formula & symmetry & case & functional & remark & result & experiment \\
\hline
W₂MoS₆ & - & two-dimensional (2D) nanosheet & HSE03 & - & CBM depth below vacuum 3.79 eV & - \\
C & Fmmm & - & GFN1-xTB (tight binding) & without LO-TO splitting & highest-frequency Γ mode without LO–TO splitting 1499 1/cm & C (Fmmm): highest zone-centre phonon = 1584 cm⁻¹ (nanostructure, Raman) \\
KF & Fm-3m & -1% uniaxial strain along [001] & GGA-PBEsol & - & V/N 18.6 Å^3/atom & unstrained KF (Fm-3m): volume = 19.11 Å³/atom (diffraction) \\
orthorhombic HfZr₂VN₄ & Pmm2, #25 & under uniaxial strain of +2.4% in the [010] direction & r2SCAN meta-GGA & - & computed E_gap 0.00 eV & - \\
Mo3WS8 & Imm2 & +2% biaxial strain in the (010) plane & rev-vdW-DF2 & - & energy relative to the unstrained structure 11.55 meV/atom; mean in-plane stress (negative in compression) 5.173 GPa & - \\
rhombohedral ZnMn₃O₇ & R3̄, #148 & (0001) biaxial strain, ε = -1% & GGA-PBEsol & - & V/N 10.5 Å^3/atom & - \\
orthorhombic Ti₄Cr₄CN₇ & Amm2, #38 & - & GGA-PBEsol & - & density of states N(E) averaged over approximately E_F ± 0.4 eV 0.462 states/eV per atom; spin polarisation in the vicinity of the Fermi level 17.51 % & - \\
PbRuN2 & R3m & - & rev-vdW-DF2 & - & density of states N(E) averaged over approximately E_F ± 0.2 eV 0.636 states/eV per atom; mean Fermi speed 2.362 10⁵ m/s & - \\